Calculated properties

AlB3N3P [Imm2], at 3 GPa; rev-vdW-DF2; longest center-to-vertex distance in the N coordination polyhedron: 1.449 Å; ΔV/V0: -5.862 %
NaZnF3 [Pnma], +3% biaxial strain in the (001) plane, other dimensions held; r²SCAN; average nearest-neighbor distance: 2.102 Å; shortest bond length from Na to its first coordination sphere: 2.313 Å; longest center-to-vertex distance in the Na coordination polyhedron: 2.831 Å
TaSnS4, sheet, +2% biaxial strain in its plane; GGA-PBE; density of states within about 0.2 eV of the Fermi energy: 0.403 states/eV per atom; E_strained − E_unstrained: 6.439 meV per atom; average in-plane stress (tensile positive): 1.379 N/m
Zr3Cu4Ge2 [P-62m], +2% [1-100] uniaxial strain; r²SCAN+rVV10; density of states within about 0.2 eV of the Fermi energy: 0.360 states/eV per atom
Bh CoPt [P-6m2]; MACE-MPA-0 (machine-learned potential); c44: 77.92 GPa; polycrystalline Poisson's ratio ν (Hill average): 0.321; aggregate compressional wave velocity VP: 4.812 km/s; S-wave velocity of the polycrystalline material: 2.470 km/s; Debye temperature derived from elastic moduli: 344.1 K
In4Ga3P3Sb4 [Cm], at 1.5 GPa; DFT-LDA; volume per atom: 26.7 A^3/atom
TaSi2C3 [P3m1]; MACE-MPA-0 (machine-learned potential) (remark: without LO-TO splitting); top zone-centre optical mode: 785 cm-1
W4S3Se5 [P3m1], +1.5% biaxial strain in the (0001) plane; PBE+D3(BJ); E_strained − E_unstrained: 6.344 meV per atom; avg. in-plane stress (+ = tension): 3.679 GPa
LuFe2B2 [I4/mmm]; r²SCAN+rVV10; calculated band gap Eg: 0.00 eV
TaZrSi2 [R-3m], (0001) in-plane biaxial strain of +2%, no out-of-plane cell relaxation; r²SCAN; DOS at the Fermi level: 0.563 states/eV per atom; E_strained − E_unstrained: 13.16 meV per atom; avg. in-plane stress (+ = tension): 5.641 GPa
TiAl3O6 [R3], +1.5% isotropic strain within the (0001) plane; rev-vdW-DF2; magnetic moment: 0.10 μB/atom
HfZrTi2O8 [C222]; HSE; calculated band gap Eg: 3.69 eV
Sc2GaAlO6 [P-6m2], uniaxially strained by -2.25% along [1-100], zero transverse strain; r²SCAN; effective mass of electrons: 0.60 m_0
B2 MgAu [Pm-3m]; GGA-PBE; density of states within about 0.2 eV of the Fermi energy: 0.280 states/eV per atom; average vF: 12.98 10⁵ m/s; modulus of rigidity (Hill average): 30.73 GPa; Young's modulus E in the Hill approximation: 82.01 GPa; c11: 102.4 GPa; c12: 72.54 GPa
WMoAl10 [P312]; GGA-PBEsol (remark: doubtful: it includes the strain energy of another functional's geometry); E_f: -0.20 eV atom⁻¹
InS [I4/mcm], -0.75% uniaxial strain along [001]; GGA-PBE; volume per atom: 26.2 A^3/atom [experiment: unstrained InS (Pnnm): volume = 23.29 Å³/atom (diffraction)]
Al2S3 [Cc]; vdW-DF-cx; hole conductivity effective mass (directional harmonic mean): 1.404 m_0
BaSrTi2O6 [Cm], (001) in-plane biaxial strain of +4.5%, no out-of-plane cell relaxation; rigid-ion Morse (force field) (remark: doubtful); E_strained − E_unstrained: 49.85 meV per atom; avg. in-plane stress (+ = tension): 12.60 GPa
Ca2MnCr3O9 [P21/m]; PBE+U; volume per atom: 10.7 A^3/atom
Ti2VTa2C5 [R-3m]; GGA-PBEsol; density of states within about 0.2 eV of the Fermi energy: 0.342 states/eV per atom
galena (PbS); PET-OMAD-S (machine-learned potential); volume per atom: 25.7 A^3/atom [experiment: volume = 25.91 Å³/atom (150 K, diffraction)]
NaAuC2N2 [R-3]; r²SCAN; effective mass of electrons: 0.26 m_0
PbSb [P-6m2]; GGA-PBE; density of states within about 0.2 eV of the Fermi energy: 0.573 states/eV per atom; average vF: 10.53 10⁵ m/s
RhCu2Al6 [C2/m], -2% [100] uniaxial strain; GGA-PBE (remark: doubtful); density of states within about 0.2 eV of the Fermi energy: 0.310 states/eV per atom
AuInSTe [I212121], on the lattice of AgInSTe; rev-vdW-DF2; calculated band gap Eg: 0.00 eV
Nb2S3Se, sheet; DFT-LDA; density of states within about 0.2 eV of the Fermi energy: 0.822 states/eV per atom
W4S5Se3 [Cm], ordering with Cm symmetry, 25% of pairs unlike; PBE+D3(BJ); ρ_calc: 8.552 g cm⁻³; average nearest-neighbor distance: 2.439 Å; unit-cell parameter a: 25.41 Å; lattice parameter b: 3.200 Å; cell parameter along the c axis: 5.541 Å; angle between the a and c axes of the conventional cell: 102.6 degrees
Li2PtGa [F-43m]; GGA-PBEsol; bulk modulus B: 92 GPa
cinnabar (HgS) [P3221]; PBE+D3(BJ); calculated band gap Eg: 1.31 eV [experiment: band gap = 2.0 eV (hexagonal, 300 K)]
GaAlN2 [P3m1]; GW (G0W0 from PBE); calculated lowest direct band-gap energy E_dir: 4.284 eV
Mg3CdZn2Te6 [Pm]; r²SCAN; calculated lowest direct band-gap energy E_dir: 1.776 eV
GaAl3N4 [P-4m2], -2.4% isotropic strain within the (110) plane; CHGNet 0.3.0 (machine-learned potential); lowest optical phonon frequency at Γ (imaginary shown as negative): 152.8 cm-1